Relaxed structures from a DFT study of Zr on La's site in LaAlO3 (R-3c)

They can include metastable forms and reference structures, such as a clean host or a free molecule. Learned potentials proposed many of the starting structures, and made any amorphous part.

A periodic cell (Al40La39O120Zr, charge +1), relaxed in r2SCAN:
200
Lattice="-2.6844 -4.6495 13.1107 8.0532 7.7492 8.7405 -13.4219 1.5498 4.3702" pbc="T T T"
Zr -0.015 -0.169 3.07
O 1.502 2.541 3.247
La -5.362 0.001 3.29
O -1.048 1.802 3.271
O -2.847 -0.091 3.405
Al -2.647 1.512 4.38
Al -8.051 1.562 4.38
O -2.505 3.174 5.319
O 2.89 3.156 5.418
La -2.682 -1.515 5.484
O -6.827 0.684 5.527
O -9.548 0.995 5.501
O -4.143 0.982 5.468
O 1.258 1.058 5.548
La -5.355 3.114 5.463
La 0.003 3.101 5.457
O -1.503 0.729 5.634
Al -0.003 0.036 6.518
Al -5.366 0.008 6.557
Al 2.693 4.655 6.559
O -1.221 -1.001 7.608
O -6.621 -0.944 7.635
O -3.925 -0.685 7.598
O -9.314 -0.597 7.627
O -9.311 3.643 7.613
O -3.931 3.695 7.606
O 1.428 3.707 7.622
O -1.255 3.948 7.596
O -6.617 3.969 7.606
O 4.119 3.992 7.634
La 5.358 6.194 7.621
O -11.214 1.531 7.707
O -5.504 1.508 7.716
La -8 1.556 7.659
La -2.674 1.552 7.662
O 2.547 6.159 7.717
O -0.122 1.48 7.767
Al -2.672 -1.556 8.744
Al -8.054 -1.533 8.746
Al -10.783 3.121 8.74
Al -5.356 3.104 8.74
Al 0.007 3.102 8.744
O -13.283 0.255 9.513
La -10.764 0.015 9.812
O -7.88 0.033 9.795
La -5.36 -0.002 9.842
O -2.525 0.042 9.769
La 0.01 0.012 9.829
O -9.508 2.18 9.814
O -6.799 2.502 9.843
La -8.049 4.653 9.832
O -5.204 4.695 9.764
La -2.672 4.654 9.83
O 0.143 4.708 9.76
La 2.688 4.652 9.83
O -1.433 -2.424 9.904
O -4.106 -2.148 9.857
O -4.112 2.23 9.889
O 1.271 2.274 9.893
O -1.422 2.511 9.862
O -1.419 6.904 9.888
O 3.974 6.899 9.874
O 1.273 7.152 9.861
O 6.688 7.262 9.995
Al -5.363 -3.095 10.93
Al -8.057 1.546 10.915
Al -2.67 1.553 10.932
Al 2.685 1.555 10.922
Al -5.363 6.2 10.925
Al 0.016 6.203 10.926
Al 5.371 6.213 10.934
O -11.996 0.808 11.899
O -3.928 -3.774 12.007
La -8.054 -1.548 12.007
La -2.666 -1.546 12.025
O -9.303 0.608 12.005
O -3.918 0.587 12.029
O 1.432 0.606 11.999
O -6.611 0.89 11.982
O -1.24 0.871 11.972
La -10.751 3.099 12.002
O -8.223 3.068 12.045
La -5.359 3.085 12.009
La 0.015 3.098 12.02
O -6.622 5.245 11.986
O 4.167 5.223 12.005
O -1.245 5.256 11.997
O -3.935 5.517 11.977
O 1.452 5.51 11.969
La -2.65 7.733 11.992
La -13.405 -1.567 12.063
O -10.844 -1.608 12.107
O -5.512 -1.583 12.071
O -0.132 -1.598 12.09
O -2.822 3.057 12.083
O 2.567 3.053 12.094
O -5.529 7.706 12.122
O -0.137 7.708 12.101
Al -2.675 -4.636 13.114
Al -10.737 0.001 13.099
Al -5.368 -0.008 13.12
Al 0.006 0.009 13.113
Al -8.048 4.654 13.102
Al -2.672 4.651 13.105
Al 2.704 4.652 13.117
O -7.922 -3.046 14.133
O -10.626 1.611 14.111
O 0.15 1.601 14.148
O -7.857 6.271 14.146
O -2.541 6.27 14.125
O 2.828 6.256 14.135
La -10.716 -3.089 14.206
La -5.383 -3.086 14.201
O -2.448 -3.079 14.171
O -12.171 -0.594 14.21
O -6.809 -0.592 14.204
O -1.445 -0.581 14.21
La -8.067 1.553 14.179
O -5.21 1.574 14.159
La -2.68 1.556 14.205
La 2.686 1.563 14.209
O -6.785 3.775 14.216
O -1.424 3.795 14.242
O -4.097 4.037 14.225
O -9.455 4.056 14.235
O 1.265 4.054 14.223
La -5.362 6.15 14.174
La 0.009 6.203 14.211
O -4.135 -0.943 14.3
O -9.485 -0.838 14.274
O 3.941 3.795 14.262
O -4.254 8.413 14.393
Al -13.409 -1.551 15.31
Al -2.648 -1.591 15.316
Al -8.034 -1.545 15.293
Al -5.37 3.1 15.292
Al 0.001 3.111 15.294
Al -2.706 7.745 15.306
O -11.959 -2.23 16.33
O -6.526 -2.244 16.291
O -9.31 2.391 16.331
O -6.481 7.222 16.263
O -14.643 -2.542 16.404
O -9.266 -2.501 16.39
La -10.724 0.007 16.386
La -5.394 0.044 16.387
La 0.014 0.02 16.396
O -6.639 2.177 16.362
O -1.28 2.154 16.359
O -3.958 2.419 16.359
O 1.424 2.435 16.363
La -8.068 4.608 16.386
O -5.538 4.633 16.44
La -2.675 4.627 16.386
O -0.162 4.635 16.434
La 2.691 4.654 16.396
O -3.896 6.738 16.366
O -8.158 -0.053 16.467
O -2.894 -0.084 16.471
O 5.231 4.596 16.468
Al -2.696 1.549 17.487
Al -8.049 1.557 17.484
Al 2.692 1.556 17.485
Al -5.35 6.235 17.457
O -10.578 -1.495 18.503
O 2.852 3.144 18.527
O -7.906 3.174 18.495
O -2.559 3.172 18.499
La -13.405 -1.507 18.591
O -12.161 0.696 18.624
O -6.783 0.717 18.622
O -1.416 0.701 18.607
O -9.47 0.962 18.598
O -4.103 0.982 18.619
O 1.276 0.968 18.615
La -5.361 3.121 18.58
La -0.007 3.115 18.577
O 1.254 5.319 18.609
O -1.434 5.609 18.582
O -6.793 5.68 18.563
O -4.14 5.415 18.659
Al -10.732 0 19.667
Al -5.353 0.008 19.658
Al -8.05 4.67 19.663
Al -2.682 4.666 19.669
O -9.309 3.697 20.736
O -3.941 3.708 20.736
O 1.434 3.704 20.74
O -6.617 3.969 20.697
O -1.249 3.953 20.701
O -10.888 1.501 20.83
O -5.505 1.504 20.84
La -8.044 1.55 20.758
La -2.676 1.551 20.758
Al -5.361 3.103 21.85
Al 0.007 3.104 21.851
La -8.053 4.657 22.945
O -5.223 4.702 22.878
O -9.469 2.238 22.988
O -6.792 2.516 22.975

A periodic cell (Al40La39O120Zr, charge -1), relaxed in r2SCAN:
200
Lattice="-2.6844 -4.6495 13.1107 8.0532 7.7492 8.7405 -13.4219 1.5498 4.3702" pbc="T T T"
Al -0.017 0.007 0.055
O -2.893 0.022 3.246
O 1.464 2.451 3.224
La -5.369 0.009 3.265
O -1.259 2.272 3.334
Al -2.652 1.528 4.344
Al -8.066 1.553 4.359
La -2.688 -1.528 5.436
O 1.214 0.844 5.353
O -9.54 0.891 5.365
O -4.135 0.887 5.416
La -5.366 3.086 5.447
La -0.027 3.067 5.407
O -6.837 0.648 5.51
O -1.437 0.618 5.477
O -7.969 3.088 5.47
O -2.588 3.068 5.495
O 2.757 3.089 5.482
Al -2.688 4.639 6.55
Al 2.672 4.654 6.549
Al -5.372 -0.003 6.551
Al -0.02 0.008 6.582
O -9.269 -0.668 7.54
O -3.919 -0.649 7.594
O -10.796 1.564 7.629
La -8.047 1.558 7.644
O -5.472 1.555 7.639
La -2.696 1.55 7.636
O -0.106 1.578 7.603
O -6.602 3.994 7.589
O -1.232 4.016 7.601
O 4.141 4.014 7.605
La 5.366 6.215 7.65
O -6.596 -0.892 7.705
O -1.235 -0.878 7.717
O -9.279 3.78 7.712
O -3.918 3.761 7.706
O 1.462 3.772 7.72
Zr -12.985 1.168 7.972
Al -2.696 -1.549 8.738
Al -10.72 3.127 8.738
Al -5.376 3.103 8.736
Al -0.004 3.104 8.727
O 6.51 7.069 9.661
O -4.159 -2.206 9.76
La -10.759 0.037 9.822
O -7.976 0.01 9.818
La -5.38 0 9.829
O -2.601 -0.003 9.835
La -0.014 -0.002 9.839
O -6.825 2.443 9.773
O -1.459 2.436 9.765
La -2.693 4.639 9.822
O 0.094 4.638 9.847
La -8.056 4.655 9.836
O -5.29 4.653 9.829
La 2.686 4.658 9.832
O 1.206 7.095 9.753
O -1.47 -2.457 9.893
O -13.355 -0.024 9.853
O -9.5 2.249 9.889
O -4.144 2.208 9.878
O 1.217 2.184 9.871
O -1.476 6.838 9.883
O 3.879 6.809 9.88
Al -5.377 -3.097 10.93
Al -2.692 1.548 10.92
Al 2.672 1.545 10.921
Al -8.062 1.56 10.921
Al -5.367 6.201 10.928
Al -0.001 6.198 10.917
Al 5.403 6.236 10.933
O -3.897 -3.763 11.923
O -3.901 5.529 11.932
La -13.428 -1.551 12.024
La -2.698 -1.551 12.028
O -10.864 -1.538 11.997
La -8.057 -1.539 12.014
O -5.464 -1.543 12.009
O -0.104 -1.547 12.012
O -11.989 0.935 11.993
O -6.607 0.898 11.958
O -1.237 0.898 11.963
La -10.73 3.115 12.023
O -8.143 3.119 12.006
La -5.37 3.102 12.017
O -2.774 3.101 12.007
La -0.006 3.098 12.009
O 2.582 3.109 11.996
O 1.473 5.557 11.951
O -5.408 7.743 12.044
La -2.684 7.743 11.983
O -0.102 7.754 11.998
O -9.291 0.684 12.084
O -3.926 0.669 12.067
O 1.446 0.663 12.076
O -6.591 5.314 12.084
O -1.22 5.306 12.083
O 4.184 5.29 12.098
Al -10.75 0.005 13.105
Al -5.377 -0.001 13.108
Al -0.009 0 13.11
Al -2.695 4.649 13.103
Al 2.689 4.648 13.106
Al -8.048 4.654 13.116
O -2.612 -3.035 14.123
O -12.21 -0.655 14.14
O -6.837 -0.651 14.14
O -9.52 3.985 14.135
O -4.156 3.995 14.13
O 1.213 3.993 14.123
O -7.948 -3.111 14.218
O -9.518 -0.913 14.235
O -1.452 -0.648 14.155
O -10.64 1.535 14.225
La -8.063 1.545 14.196
La -2.696 1.535 14.202
La 2.671 1.54 14.204
O -5.277 1.551 14.204
O 0.084 1.555 14.202
O -6.837 3.73 14.246
La -5.382 6.227 14.203
O -2.636 6.215 14.186
La 0.006 6.194 14.187
O 2.772 6.19 14.208
La -5.313 -3.122 14.255
O -4.144 -0.871 14.252
O 3.885 3.726 14.262
O -1.472 3.767 14.263
O -7.935 6.174 14.257
O -4.217 8.457 14.411
Al -13.428 -1.555 15.302
Al -8.055 -1.551 15.288
Al -2.693 -1.584 15.301
Al -5.378 3.103 15.286
Al -0.005 3.105 15.288
Al -2.651 7.745 15.258
O -11.957 -2.194 16.316
O 1.457 2.445 16.317
O -9.29 2.459 16.341
O -3.919 2.468 16.337
O -6.504 7.237 16.346
O -9.289 -2.436 16.443
O -6.613 -2.175 16.357
La -10.744 -0.005 16.386
O -8.174 0.014 16.363
La -5.36 -0.019 16.378
O -2.769 0.019 16.366
La -0.01 0.009 16.38
O -6.603 2.213 16.447
O -1.232 2.226 16.448
La -8.077 4.626 16.375
La -2.678 4.648 16.388
O -5.492 4.678 16.351
O -0.08 4.654 16.373
La 2.683 4.651 16.384
O 5.273 4.658 16.372
O -14.628 -2.472 16.472
O -3.927 6.9 16.464
Al -8.061 1.542 17.476
Al -2.688 1.547 17.478
Al 2.679 1.553 17.478
Al -5.4 6.146 17.492
Al -0.01 6.202 17.47
O -9.518 0.885 18.507
O -4.152 0.881 18.501
O 1.215 0.882 18.496
O -6.865 5.535 18.473
O -1.476 5.521 18.48
La -13.475 -1.547 18.582
O -6.832 0.63 18.612
O -1.47 0.641 18.619
O -12.197 0.661 18.626
O -7.966 3.079 18.589
La -5.385 3.072 18.573
O -2.594 3.081 18.588
La -0.007 3.108 18.573
O 2.754 3.104 18.565
O -4.176 5.259 18.611
O 1.211 5.313 18.634
Al -10.742 -0.001 19.66
Al -8.064 4.649 19.662
Al -2.695 4.652 19.656
O -5.48 1.558 20.735
O -0.111 1.57 20.728
O -6.59 4.01 20.686
O -1.224 4.026 20.703
La -8.063 1.548 20.753
La -2.683 1.543 20.75
O -10.821 1.558 20.751
O -9.275 3.76 20.828
O -3.908 3.752 20.82
O 1.459 3.759 20.821
Al -5.376 3.099 21.837
Al 0.002 3.105 21.849
O -6.837 2.446 22.869
O -5.279 4.644 22.942
La -2.69 4.651 22.932
O -9.514 2.221 23.016
La -8.067 4.649 22.958

A periodic cell (Al40La39O120Zr, atomic moments summing to 0.8 μB), relaxed in r2SCAN:
200
Lattice="-2.6844 -4.6495 13.1107 8.0532 7.7492 8.7405 -13.4219 1.5498 4.3702" pbc="T T T"
O -1.273 2.149 3.241
La -5.359 0.011 3.295
O 1.452 2.519 3.292
O -2.856 -0.055 3.36
Al -2.64 1.536 4.369
Al -8.045 1.562 4.386
La -0.007 3.051 5.42
O -2.544 3.163 5.396
O 2.899 3.153 5.414
La -2.662 -1.505 5.47
O -6.768 0.683 5.48
O -4.092 0.943 5.504
O -9.448 0.973 5.546
La -5.337 3.103 5.464
O -1.444 0.744 5.572
O 1.34 1.022 5.626
Al -10.689 0.003 6.549
Al 0.009 0.025 6.514
Al -5.358 0.005 6.561
Al 2.686 4.647 6.56
Al -2.673 4.653 6.562
Zr -13.307 1.045 7.383
O -1.26 -0.982 7.578
O -6.652 -0.929 7.61
O -3.957 -0.683 7.648
La -2.67 1.554 7.65
O -9.333 3.661 7.595
O -3.955 3.716 7.62
O 1.412 3.704 7.611
O -6.641 3.976 7.65
O -1.271 3.957 7.632
La 5.353 6.197 7.632
O -9.354 -0.64 7.682
O -11.093 1.51 7.707
O -5.52 1.519 7.706
La -8.009 1.563 7.665
O 4.098 3.978 7.651
O 2.529 6.157 7.72
O -0.149 1.485 7.76
Al -2.671 -1.552 8.746
Al -10.781 3.099 8.745
Al 0.007 3.1 8.743
Al -8.048 -1.539 8.755
Al -5.354 3.106 8.752
O -13.258 0.166 9.604
O -1.389 -2.418 9.848
La -10.74 0.023 9.847
O -7.862 0.031 9.802
La -5.351 0 9.846
O -2.497 0.041 9.777
La 0.016 0.007 9.83
O -9.453 2.197 9.806
La -8.054 4.649 9.837
O -5.188 4.689 9.796
La -2.671 4.655 9.84
O 0.165 4.701 9.776
La 2.686 4.652 9.835
O 4.005 6.902 9.837
O -4.07 -2.155 9.901
O -4.089 2.228 9.861
O 1.287 2.256 9.871
O -6.766 2.493 9.878
O -1.402 2.51 9.889
O -1.393 6.897 9.858
O 1.302 7.144 9.896
O 6.733 7.153 9.987
Al -5.363 -3.096 10.943
Al -8.047 1.548 10.928
Al -2.673 1.556 10.932
Al 2.689 1.553 10.933
Al -5.364 6.203 10.933
Al 0.012 6.203 10.934
Al 5.355 6.201 10.942
La -8.041 -1.555 12.026
La -2.672 -1.543 12.037
O -9.326 0.611 11.982
O -3.949 0.604 11.984
O 1.416 0.609 11.989
O -12.025 0.808 11.972
O -6.636 0.883 12.021
O -1.264 0.879 12.009
La -10.743 3.103 12.019
La -5.361 3.092 12.021
La 0.009 3.097 12.025
O -6.642 5.259 11.984
O -1.274 5.261 11.981
O 4.089 5.252 11.972
O -3.953 5.537 12.026
O 1.41 5.515 12.018
La -2.666 7.749 12.009
O -3.974 -3.781 12.054
La -13.407 -1.555 12.062
O -10.872 -1.603 12.101
O -5.535 -1.579 12.072
O -0.155 -1.586 12.078
O -8.217 3.067 12.065
O -2.849 3.07 12.079
O 2.54 3.058 12.091
O -5.543 7.723 12.088
O -0.164 7.714 12.093
Al -2.673 -4.631 13.104
Al -10.73 -0.002 13.114
Al -5.36 -0.003 13.12
Al 0.007 0.001 13.118
Al -8.052 4.652 13.114
Al -2.674 4.652 13.12
Al 2.697 4.652 13.121
O -7.887 -3.051 14.146
O -10.592 1.598 14.138
La -10.717 -3.095 14.214
O -2.486 -3.078 14.175
O -4.082 -0.886 14.216
O -9.447 -0.847 14.233
O -1.407 -0.61 14.237
La -2.675 1.539 14.213
La -8.05 1.551 14.207
O -5.192 1.589 14.158
O 0.168 1.588 14.166
La 2.688 1.559 14.216
O -6.768 3.786 14.223
O -1.401 3.779 14.22
O 3.976 3.789 14.224
La -5.381 6.183 14.18
O -2.491 6.247 14.169
La 0.03 6.199 14.205
O 2.851 6.239 14.16
O -7.883 6.254 14.153
O -4.079 8.448 14.236
La -5.33 -3.096 14.258
O -12.13 -0.61 14.255
O -6.766 -0.597 14.255
O -9.444 4.049 14.261
O 1.288 4.042 14.254
O -4.079 4.051 14.262
Al -2.674 -1.59 15.326
Al -13.412 -1.545 15.312
Al -8.041 -1.547 15.302
Al -5.362 3.099 15.306
Al 0.005 3.107 15.304
O -14.698 -2.497 16.348
O -9.328 -2.492 16.347
O -4.025 6.864 16.304
O -12.011 -2.231 16.391
O -6.64 -2.246 16.373
La -10.729 -0.002 16.401
La -5.358 -0.012 16.395
O -2.856 -0.02 16.434
La -0.003 0.007 16.4
O -6.641 2.158 16.351
O -1.278 2.18 16.361
O -9.321 2.409 16.371
O -3.957 2.433 16.386
O 1.413 2.442 16.395
La -8.067 4.636 16.393
La -2.677 4.635 16.391
O -0.174 4.639 16.434
La 2.697 4.655 16.4
O -6.651 7.077 16.399
O -8.199 -0.042 16.464
O -5.53 4.614 16.47
O 5.201 4.602 16.468
Al -8.044 1.555 17.49
Al -2.683 1.551 17.489
Al 2.691 1.554 17.489
Al -5.378 6.181 17.511
O -10.543 -1.499 18.519
O 2.876 3.139 18.537
O -7.879 3.163 18.512
O -2.532 3.156 18.519
La -13.429 -1.524 18.607
O -12.138 0.68 18.594
O -6.772 0.709 18.611
O -1.402 0.69 18.593
O -9.453 0.963 18.629
O -4.088 0.96 18.625
O 1.289 0.965 18.637
La -5.362 3.095 18.587
La 0.002 3.114 18.583
O 1.294 5.322 18.575
O -4.072 5.396 18.594
O -1.39 5.594 18.629
O -6.75 5.63 18.655
Al -10.733 -0.001 19.672
Al -8.047 4.661 19.677
Al -2.674 4.659 19.676
O -9.33 3.698 20.717
O -3.968 3.717 20.711
O 1.399 3.707 20.705
O -10.911 1.507 20.827
La -8.046 1.547 20.767
O -5.514 1.512 20.831
La -2.675 1.54 20.757
O -6.646 3.963 20.758
O -1.277 3.954 20.752
Al -5.359 3.102 21.857
Al 0.013 3.107 21.858
La -8.047 4.657 22.948
O -5.196 4.693 22.896
O -9.451 2.227 22.96
O -6.763 2.499 23.003

A periodic cell (Al16La15O48Zr, charge +1), relaxed in r2SCAN with forces of up to 0.11 eV/Å left:
80
Lattice="-5.3688 3.0997 8.7405 -5.3688 -3.0997 -8.7405 0 -6.1993 8.7405" pbc="T T T"
Al -5.368 -3.102 -8.736
Zr -5.363 -3.1 -5.063
O -5.11 -4.546 -3.384
O -6.754 -2.595 -3.377
O -4.238 -2.15 -3.377
Al -5.368 -3.101 -2.124
La -5.359 -6.235 -1.076
O -6.6 -4.071 -1.103
O -3.917 -3.688 -1.101
O -5.586 -1.557 -1.095
La -8.084 -1.545 -1.074
La -2.658 -1.522 -1.075
Al -2.676 -4.642 0.009
Al -5.38 0 0.008
O -5.165 -7.721 1.009
O -9.472 -0.956 1.018
O -1.459 -0.61 1.022
O -4.128 -5.246 1.076
O -7.849 -3.096 1.068
La -5.371 -3.103 1.111
O -4.124 -0.952 1.074
O -6.822 -5.609 1.162
O -2.465 -3.1 1.156
O -6.811 -0.586 1.164
Al -5.344 -6.248 2.179
Al -8.105 -1.551 2.18
Al -2.655 -1.507 2.181
O -3.888 -6.785 3.234
O -9.299 -2.547 3.233
O -2.926 0.015 3.243
O -6.442 -7.4 3.301
O -5.557 -4.686 3.302
La -2.702 -4.676 3.259
La -8.063 -4.622 3.258
O -3.907 -2.48 3.294
O -6.644 -2.153 3.296
O -1.114 -1.882 3.309
O -8.552 -0.032 3.309
La -5.341 -0.004 3.257
Al -2.709 -7.739 4.348
Al -10.715 -3.086 4.348
Al -2.68 1.518 4.349
Al -5.368 -3.103 4.379
O -7.829 -6.228 5.417
O -1.426 -3.663 5.424
O -6.849 0.597 5.424
O -2.528 -6.203 5.45
La -5.371 -6.145 5.485
O -9.478 -4.005 5.457
O -4.103 -4.003 5.473
O -6.781 -3.743 5.475
La -8.003 -1.583 5.485
La -2.737 -1.585 5.484
O -5.218 -1.55 5.465
O -4.097 0.916 5.46
Al -8.047 -4.661 6.546
Al -2.679 -4.643 6.547
Al -5.379 -0.004 6.547
O -9.313 -5.592 7.593
O -3.947 -5.581 7.637
O -1.245 -5.278 7.596
O -8.225 -3.102 7.645
O -3.937 -0.636 7.639
O -5.549 1.549 7.604
O -6.64 -5.294 7.657
La -5.365 -3.101 7.686
O -2.838 -3.114 7.664
O -6.629 -0.913 7.654
Al -2.679 -1.564 8.748
La -8.078 -4.662 9.826
La -2.666 -4.673 9.827
O -5.17 -4.646 9.823
O -6.808 -2.495 9.83
O -4.124 -2.154 9.831
La -5.36 0.023 9.825
Al -5.368 -3.102 10.911
O -6.62 -4.087 12.001
O -3.894 -3.699 12.003
O -5.593 -1.533 12.007
La -5.37 -3.103 14.197

A periodic cell (Al40La39O120Zr, charge +1), relaxed in r2SCAN:
200
Lattice="-2.6844 -4.6495 13.1107 8.0532 7.7492 8.7405 -13.4219 1.5498 4.3702" pbc="T T T"
Al 0.001 -0.001 0.022
O -2.935 0.019 3.252
O -1.073 1.901 3.304
O 1.483 2.538 3.255
Zr 0 -0.001 3.647
Al -2.678 1.521 4.353
Al -8.055 1.56 4.383
O -1.381 0.508 5.351
O 1.128 0.945 5.354
O -2.455 3.07 5.434
O -6.788 0.646 5.474
O -4.083 0.924 5.479
O -9.496 0.972 5.533
La -5.364 3.101 5.457
O 2.847 3.072 5.49
La 0.006 3.156 5.472
Al -5.366 -0.001 6.558
Al -0.002 0.001 6.595
Al -2.677 4.65 6.554
Al 2.688 4.654 6.564
O -6.639 -0.91 7.65
O -1.249 -0.944 7.615
O -3.946 -0.642 7.645
La -8.005 1.543 7.645
O -0.196 1.55 7.62
O -9.323 3.65 7.629
O -3.939 3.718 7.632
O 1.422 3.732 7.649
O -6.631 4.008 7.644
La 5.378 6.211 7.648
O -9.341 -0.573 7.682
O -11.243 1.53 7.676
O -5.52 1.545 7.656
La -2.71 1.557 7.676
O -1.263 4.023 7.65
O 4.11 4.037 7.683
Al -2.686 -1.556 8.736
Al -8.056 -1.545 8.745
Al -10.766 3.111 8.725
Al -5.372 3.101 8.743
Al -0.008 3.102 8.738
O -13.173 0.103 9.718
O -1.424 -2.459 9.83
O -4.111 -2.184 9.827
La -10.697 -0.036 9.841
O -7.887 -0.007 9.847
La -5.368 -0.012 9.85
O -2.52 0.006 9.814
O -9.543 2.135 9.804
O -4.114 2.176 9.837
O 1.252 2.174 9.822
O -6.814 2.468 9.824
O -1.432 2.471 9.828
O -5.203 4.647 9.827
La -8.054 4.655 9.833
La -2.683 4.657 9.84
O 0.166 4.651 9.829
La 2.684 4.654 9.836
O -1.422 6.841 9.835
O 3.935 6.8 9.824
O 1.255 7.124 9.847
O 6.598 7.14 9.79
La -0.008 -0.004 9.853
Al -5.368 -3.101 10.925
Al -8.06 1.545 10.92
Al -2.685 1.547 10.931
Al 2.674 1.543 10.924
Al -5.372 6.201 10.922
Al -0.004 6.198 10.931
Al 5.393 6.243 10.928
O -3.938 -3.731 12
La -8.041 -1.562 12.03
La -2.683 -1.567 12.019
O -0.162 -1.555 12.022
O -10.903 -1.548 12.021
O -5.527 -1.549 12.021
O -9.305 0.63 12.026
O -3.93 0.612 12.04
O 1.42 0.629 12.016
O -11.985 0.939 11.987
O -6.621 0.93 12.017
O -1.251 0.917 12.002
La -10.72 3.116 12.042
O -8.243 3.107 11.99
La -5.37 3.104 12.021
O -2.856 3.094 12.024
La -0.004 3.101 12.017
O 2.527 3.099 12.012
O -6.637 5.284 12.013
O -1.257 5.268 12.008
O -3.946 5.569 12.018
O 1.44 5.561 12.011
La 2.669 7.745 12.012
O -5.544 7.751 12.002
La -2.695 7.755 12.019
O 4.172 5.272 12.05
O -0.176 7.741 12.054
Al -10.737 0.003 13.109
Al -5.37 -0.009 13.121
Al -0.006 -0.001 13.113
Al 2.686 4.644 13.113
Al -8.042 4.654 13.117
Al -2.684 4.652 13.11
La -10.735 -3.099 14.211
O -7.879 -3.105 14.211
La -5.348 -3.129 14.203
O -2.482 -3.08 14.154
O -9.483 -0.92 14.212
O -12.168 -0.624 14.193
O -6.814 -0.617 14.187
O -1.449 -0.607 14.193
La -8.06 1.541 14.193
O -5.197 1.544 14.211
La -2.687 1.548 14.198
La 2.673 1.545 14.21
O -10.58 1.551 14.196
O 0.162 1.552 14.199
O -6.799 3.7 14.174
O -1.425 3.731 14.199
O 3.935 3.729 14.211
O -9.479 4.011 14.198
O -4.111 4.03 14.213
O 1.256 4.015 14.2
La -5.354 6.234 14.199
O -2.487 6.21 14.188
La -0.002 6.202 14.205
O 2.834 6.201 14.203
La 5.317 6.176 14.212
O -4.109 8.343 14.155
O -4.142 -0.964 14.27
O -7.834 6.19 14.272
Al -13.422 -1.552 15.295
Al -8.038 -1.551 15.292
Al -2.658 -1.591 15.296
Al -5.382 3.118 15.287
Al -0.007 3.101 15.29
Al -2.735 7.747 15.297
O -14.68 -2.479 16.366
O -9.287 -2.475 16.393
O -11.989 -2.192 16.379
O -6.555 -2.15 16.37
La -10.737 -0.003 16.394
O -8.211 -0.005 16.394
O -2.897 -0.044 16.418
La -0.001 0.021 16.381
La -5.389 0.053 16.379
O -6.643 2.197 16.384
O -1.286 2.176 16.375
O -9.325 2.454 16.388
O -3.97 2.481 16.401
O 1.408 2.461 16.393
La -8.086 4.609 16.381
La -2.676 4.639 16.375
La 2.673 4.641 16.398
O 5.197 4.64 16.392
O -5.601 4.696 16.367
O -0.174 4.662 16.381
O -3.921 6.748 16.358
O -6.48 7.418 16.417
Al -8.058 1.548 17.484
Al 2.678 1.542 17.483
Al -2.698 1.553 17.484
Al -5.349 6.219 17.461
O -6.801 5.639 18.544
La -13.454 -1.552 18.574
O -10.547 -1.533 18.552
O -12.17 0.631 18.581
O -6.783 0.626 18.567
O -1.419 0.645 18.57
O -9.475 0.927 18.584
O -4.109 0.928 18.587
O 1.259 0.904 18.58
O -7.881 3.113 18.564
La -5.372 3.107 18.579
O -2.529 3.108 18.57
La -0.003 3.097 18.582
O 2.84 3.094 18.571
O -4.129 5.305 18.587
O 1.26 5.281 18.572
O -1.422 5.555 18.575
Al -10.745 -0.014 19.662
Al -2.687 4.649 19.669
Al -8.062 4.654 19.664
O -6.627 4.023 20.736
O -10.921 1.525 20.769
La -8.061 1.55 20.759
O -5.542 1.55 20.761
La -2.688 1.562 20.767
O -0.18 1.556 20.756
O -9.324 3.718 20.75
O -3.949 3.734 20.755
O 1.422 3.735 20.761
O -1.266 4.015 20.767
La -5.37 6.171 20.783
Al -5.372 3.099 21.849
Al 0 3.097 21.855
O -9.478 2.175 22.933
O -6.793 2.471 22.939
O -5.206 4.663 22.919
La -8.061 4.646 22.957
